Computed values

gamma-nickel orthosilicate, +3% biaxial (001) strain at constant perpendicular cell length by DFT-PBEsol → maximum local spin moment 1.560 μB, energy relative to the unstrained structure 23.35 meV atom⁻¹, average in-plane normal stress (+ tensile, − compressive) 12.94 GPa; vs lab value: unstrained Ni2SiO4 (Pnma): ordered moment 2.03 μB (for Ni, 2 K, neutron powder diffraction)
monoclinic CoSr2N2O8 (C2/m), P = 2 GPa by DFT-r2SCAN → maximum local spin moment 2.605 μB